| Compound | Space group | Functional | Result | experiment |
|---|---|---|---|---|
| cerium bromide (CeBr3) | P63/m | hybrid DFT (HSE06) | calculated Eg^dir 4.36 eV | - |
| CuMgAs | P4/nmm | r2SCAN+rVV10 | volume 16.2 Å^3/atom | volume = 16.31 Å³/atom (diffraction) |